First-principles data

Q: What does r2SCAN+U give for Fe11V8O30 (P-1)?
A: The calculated band gap is 0.4 eV.

Task: estimate the DFT-r2SCAN result for CoYGe (P-62m).
Answer: calculated band gap 0.0 eV
Measurements on CoYGe (Pnma) find a band gap of 0 eV (a metal, no gap).